Crystal & Space group & System & Functional & Remark & Result & expt. \\
\hline
MgZnO2 & P3m1 & point defect Mg_Zn⁰ (site 2 of 4), 48-site supercell & HSE06@PBE & - & calculated max. energy gap near EF 3.340 eV; calculated energy gap between occupied and unoccupied states 3.340 eV & MgZnO2 (alloy, P63mc): band gap = 4.5 eV (film) \\
Ga4Te2SeS & P3m1 & point defect H_i⁰, 32-site supercell & BLYP+D3 & - & calculated max. energy gap near EF 0.425 eV; calculated energy gap between occupied and unoccupied states 0.000 eV & - \\
In3GaO6 & R3 & point defect Ga_In⁰ (site 1 of 3), 40-site supercell & PBE+D3(BJ) & - & calculated max. energy gap near EF 1.374 eV; calculated energy gap between occupied and unoccupied states 1.374 eV & - \\
MoSTe & Cm & - & rev-vdW-DF2 & - & calculated max. energy gap near EF 0.370 eV; calculated energy gap between occupied and unoccupied states 0.370 eV & - \\
W3MoS2Se6 & P3m1 & point defect O_i⁰, 36-site supercell & HSE06@PBE & - & calculated max. energy gap near EF 1.046 eV; calculated energy gap between occupied and unoccupied states 1.046 eV & - \\
Ag3NbSe4 & P-43m & - & DFT (PBEsol) & - & calculated max. energy gap near EF 1.389 eV; calculated energy gap between occupied and unoccupied states 1.389 eV & - \\
HfSiO4 & P21 & - & hybrid DFT (HSE06) & - & calculated max. energy gap near EF 6.298 eV; calculated energy gap between occupied and unoccupied states 6.298 eV & HfSiO4 (amorphous): band gap = 6.0 eV \\
CuGaW2O8 & P2 & F substituting for O (site 4 of 4), 1 in 16 & BLYP & - & calculated max. energy gap near EF 0.485 eV; calculated energy gap between occupied and unoccupied states 0.000 eV & - \\
PtS & P42/mmc & P substituting for S, 12.5% P & DFT (PBEsol) & - & calculated max. energy gap near EF 0.349 eV; calculated energy gap between occupied and unoccupied states 0.000 eV & undoped PtS (P42/mmc): optical gap = 0.8 eV (298 K) \\
Na4Li2MnBrCl7 & P42/mmc & intermediate pair & HSEsol & - & calculated max. energy gap near EF 5.103 eV; calculated energy gap between occupied and unoccupied states 5.103 eV; net spin magnetisation per cell 10 μ_B; maximum local spin moment 4.502 μ_B & - \\
phenacite-type Ge3N4 & - & point defect Ge_i⁰, 28-site supercell & hybrid DFT (HSE06) & doubtful: the moment doesn't fit the electron count, so bands are partly filled on this k-mesh & calculated max. energy gap near EF 2.069 eV; calculated energy gap between occupied and unoccupied states 0.000 eV; net spin magnetisation per cell 1 μ_B; maximum local spin moment 0.372 μ_B & - \\
Ga6P5As & Pmm2 & point defect As_P⁰ (site 2 of 3), 24-site supercell & PBEsol+D3 & - & calculated max. energy gap near EF 1.313 eV; calculated energy gap between occupied and unoccupied states 1.313 eV & - \\
Mg5ZnO6 & C2/m & point defect Zn_Mg⁰ (site 1 of 3), 24-site supercell & DFT (PBE) & - & calculated max. energy gap near EF 3.208 eV; calculated energy gap between occupied and unoccupied states 3.208 eV & - \\
InAlN2 & R3m & point defect Pb_Al, on 1 of 7 sublattice sites & DFT (PBEsol) & doubtful & calculated max. energy gap near EF 0.504 eV & Al0.5In0.5N (alloy, wurtzite, P63mc): optical gap = 2.56 eV (film, sputtered on sapphire, degenerate n-type 10^20-10^21 cm-3, Burstein-Moss shifted) \\
wurtzite GaN & P63mc & Al substituting for Ga, 1 in 18 & HSE06@PBE & - & calculated max. energy gap near EF 3.342 eV; calculated energy gap between occupied and unoccupied states 3.342 eV & undoped GaN (P63mc): band gap = 3.44 eV (direct) \\
MoSSe & P-6m2 & point defect Se_i⁰, 36-site supercell & PBE0 & - & calculated max. energy gap near EF 1.232 eV; calculated energy gap between occupied and unoccupied states 1.232 eV & MoSSe (P3m1): optical gap = 1.68 eV (film, 1 layer, photoluminescence) \\